First-principles data

formula; space group; system; theory; remark; ω_max(Γ) [cm-1]; experimental value
anti-CdI2-type Ta2C; -; (0001)-plane biaxial strain: +1.2%; DFT (LDA); without LO-TO splitting; 668; -
GeSi5C6; P31m, No. 157; -; GFN1-xTB (tight binding); without LO-TO splitting; 733; -
CoAu3; Pm-3m, No. 221; -; PET-OMat-S (machine-learned potential); "not the ground state; without LO-TO splitting"; 152; -
CdHgZn2S4; P3m1, No. 156; -; MACE-MPA-0 (machine-learned potential); without LO-TO splitting; 308; -
ordered Mo0.75W0.25S2; Imm2, No. 44; -; optB88-vdW; without LO-TO splitting; 451; -
HgS; P6_3mc, No. 186; (0001)-plane biaxial strain: +2.25%; DFT-r2SCAN; without LO-TO splitting; 272; unstrained HgS (P3121): highest zone-centre phonon 342 cm⁻¹ (Raman and infrared spectroscopy)
ordered Al0.5Ga0.5P; P-4m2, No. 115; under uniaxial strain of -0.75% in the [110] direction; GFN1-xTB (tight binding); without LO-TO splitting; 371; -
tetradymite-type Sb2SeTe2; R-3m; +2.4% uniaxial strain along [0001]; PBE+D3(BJ); without LO-TO splitting; 182; unstrained Sb2SeTe2 (rhombohedral tetradymite-type, R-3m): highest zone-centre phonon 168 cm⁻¹ (300 K, polarised micro-Raman)
SnBiSbTe4; R3m, No. 160; -; DFT (LDA); without LO-TO splitting; 147; -
Mg3Ag2Se4; P-43m; -; PET-OMat-S (machine-learned potential); without LO-TO splitting; 268; -
SrScGeH; P-6m2, No. 187; -; DFT (LDA); without LO-TO splitting; 866; -
wurtzite GaAs; P6_3mc, No. 186; -; RPBE+D3; without LO-TO splitting; 263; GaAs (P63mc): highest zone-centre phonon 267 cm⁻¹ (nanostructure, Raman scattering at room temperature)
TiHfSi; P6_3/mmc, No. 194; under biaxial strain of +2.4% in the (0001) plane, other dimensions fixed; PET-OMAD-S (machine-learned potential); without LO-TO splitting; 309; -
ordered Hg0.5Zn0.5Te; R3m, No. 160; (0001)-plane biaxial strain: +2.4%; DFT-PBE; without LO-TO splitting; 160; -
Cu2V4O11; C2/m, No. 12; -; SevenNet-0+D3(BJ) (machine-learned potential); without LO-TO splitting; 952; -
Sb2POF; P4/nmm, No. 129; -; SevenNet-0 (machine-learned potential); without LO-TO splitting; 421; -
YSbO4; I4_1/amd, No. 141; -; DFT-PBEsol; without LO-TO splitting; 806; -
ordered PbSe0.5Te0.5; R-3m, No. 166; (0001)-plane biaxial strain: +0.5%; GFN1-xTB (tight binding); without LO-TO splitting; 167; -
rhombohedral GeTe; -; under biaxial strain of +2% in the (0001) plane, other dimensions fixed; PET-OMat-S (machine-learned potential); without LO-TO splitting; 145; unstrained GeTe (rhombohedral, R3m): highest zone-centre phonon 123 cm⁻¹ (A1 mode, Raman)
TiTaWN3; Pm, No. 6; -; MACE-MPA-0 (machine-learned potential); without LO-TO splitting; 503; -
InGaN2; P3m1; -; DFT-PBEsol; without LO-TO splitting; 646; -
ThPd4Al8; I4/mmm; -; DFT-PBEsol; without LO-TO splitting; 397; -
WNbS2Se2; P-6m2; -; GFN1-xTB (tight binding); without LO-TO splitting; 433; -
Pb7Sn; P3m1, No. 156; -; DFT-PBE; without LO-TO splitting; 131; -